Task: estimate the r2SCAN result for CaLaGaSi (Amm2).
Answer: transverse speed of sound in a polycrystal 2.899 km/s and elastic Debye temperature 322.6 K

Q: What does RPA@r²SCAN give for CuPd2Zr (I4/mmm, No. 139)?
A: The energy of formation is -0.6 eV/atom.

Task: estimate the GW (G0W0@r²SCAN) result for N (R-3c, No. 167) (strained +2.4% in shear between [1-100] and [11-20]).
Answer: calculated smallest direct gap 13.65 eV
Experiment gives N2 (Pa-3) an optical gap of 8.5 eV (film, 6 K, VUV absorption).

Task: estimate the r2SCAN result for AuNb2C (P6_3/mmc, No. 194) (+3% biaxial strain in (11-20), no Poisson relaxation).
Answer: density of states within about 0.2 eV of the Fermi level 0.549 states/eV per atom, energy relative to the unstrained cell 35.55 meV/atom and mean in-plane stress, positive in tension 11.90 GPa

Q: What does PBEsol+D3 give for AlInPAs (I4_1md, No. 109)?
A: The volume is 19 Å³/atom.

Q: What does vdW-DF give for RhBaO6Br (P312, No. 149)?
A: The energy of formation is -0.9 eV/atom.

Q: What does r2SCAN give for Zn2Eu2SiGe (P-6m2, No. 187)?
A: The energy of formation is -0.6 eV/atom.

Q: What does PBEsol give for InNbTaB (P-3m1, No. 164)?
A: The density is 10.33 g/cm³, the mean distance to the nearest neighbour is 2.420 Å, the lattice constant a is 3.201 Å, the lattice constant c is 14.47 Å and the mean distance from the B site to its 6 nearest neighbours is 2.222 Å.

Q: What does PBEsol give for HfCoGa2 (Cmcm) (-1% biaxial strain in the (100) plane)?
A: The volume is 15 Å³/atom.
Experimentally, unstrained HfCoGa2 (I4mm) has a volume of 15.17 Å³/atom (diffraction).

Q: What does LDA give for Sn4Cu2Ag (C2/m, No. 12) (lattice parameters set to NiCu2Sn4 values)?
A: The density of states within about 0.2 eV of the Fermi level is 0.340 states/eV per atom.

Task: estimate the PET-OMat-S (machine-learned potential) result for VPbGe (P3112).
Answer: lowest optical phonon at the zone centre (negative if imaginary) 49.65 cm⁻¹

Task: estimate the MACE-MPA-0 (machine-learned potential) result for YbTlS2 (P6_3/mmc, No. 194) (lattice parameters set to CsYbS2 values).
Answer: elastic constant C44 6.42 GPa, Poisson's ratio (Hill average) 0.277, longitudinal speed of sound in a polycrystal 1.978 km/s, transverse speed of sound in a polycrystal 1.099 km/s and elastic Debye temperature 116.1 K

Task: estimate the PET-MAD-S 1.6 (machine-learned potential) result for Hf3TiC3N (Amm2).
Answer: energy of formation -1.4 eV/atom

Q: What does PET-OMat-S (machine-learned potential) give for Ta2SiGe (Pmc2_1, No. 26)?
A: The lowest optical phonon at the zone centre (negative if imaginary) is 75.05 cm⁻¹.

Task: estimate the HSE12s result for A15 SnNb3.
Answer: volume 18 Å³/atom
Experiment gives it a volume of 18.49 Å³/atom (diffraction).

Q: What does HSEsol give for CsCl-type PuS?
A: The largest spin moment on one atom is 5.663 μB.